When Bi2CdK4 (space group No. 166) is calculated with r2SCAN+rVV10, the volume is 45.8 Å³ per atom.
We ran r²SCAN on Be2Sb2O7 (space group No. 2) and found that its volume is 10.2 Å³ per atom.
We ran r2SCANh on SnCaGeO5 (space group No. 15) and found that its volume is 12.8 Å³ per atom.
When LiNbO3-type magnesium metastannate is calculated with vdW-DF-cx, the volume is 11.3 Å³ per atom.
We ran r2SCAN0 on Mg2B6O11 (space group No. 5) and found that its volume is 7.6 Å³ per atom.
When ordered In0.5Al0.5Te (space group No. 140) is calculated with HSEsol, the volume is 29.4 Å³ per atom.
When Tl2MnSe4 (space group I-4) is calculated with r²SCAN, the volume is 29.2 Å³ per atom.
When cyanogen chloride (CNCl) (space group No. 59) is calculated with r2SCAN+rVV10, the volume is 19.1 Å³ per atom. Experiment gives CNCl (Pmmn) a volume of 21.63 Å³/atom (diffraction).
We ran r²SCAN on aluminum oxyfluoride (AlOF) (space group No. 160) and found that its volume is 10.2 Å³ per atom.
We ran r²SCAN on PtNiMn2 (space group No. 47) and found that its volume is 13.4 Å³ per atom.
We ran r2SCAN+D4 on POCl3 (space group No. 62) and found that its volume is 24.2 Å³ per atom.
We ran r2SCAN+rVV10 on CoMgB (space group No. 129) and found that its volume is 11.4 Å³ per atom.
We ran r2SCAN+rVV10 on ThBa4Sb2Se3 (space group No. 160) and found that its volume is 36.9 Å³ per atom.
When BiLuO3 (space group No. 11) is calculated with r2SCANh, the volume is 14.0 Å³ per atom.
When LaAgO2 (space group No. 166) is calculated with PBE, the volume is 19.7 Å³ per atom.
We ran PBE on ZnCaSi (space group No. 194) and found that its volume is 21.3 Å³ per atom.
When CrSbPo (space group Pca21) is calculated with r2SCAN+rVV10, the volume is 25.8 Å³ per atom.
We ran r²SCAN on In2BaAs2 (space group No. 11) and found that its volume is 29.8 Å³ per atom.
We ran r²SCAN on Sn3Ru4Mg (space group No. 229) and found that its volume is 15.9 Å³ per atom.
When PdCuNa2Cl6 (space group No. 11) is calculated with r2SCAN+rVV10, the volume is 23.4 Å³ per atom.
We ran HSE06 on ZrThBa2O6 (space group No. 225) and found that its volume is 16.7 Å³ per atom.
We ran r2SCAN+rVV10 on Cu2AgK3O6 (space group No. 2) and found that its volume is 14.2 Å³ per atom.
When BiCaCs (space group No. 129) is calculated with r2SCAN+rVV10, the volume is 44.4 Å³ per atom.
When Na2SnSe3 (space group Imm2) is calculated with r2SCAN+rVV10, the volume is 31.2 Å³ per atom.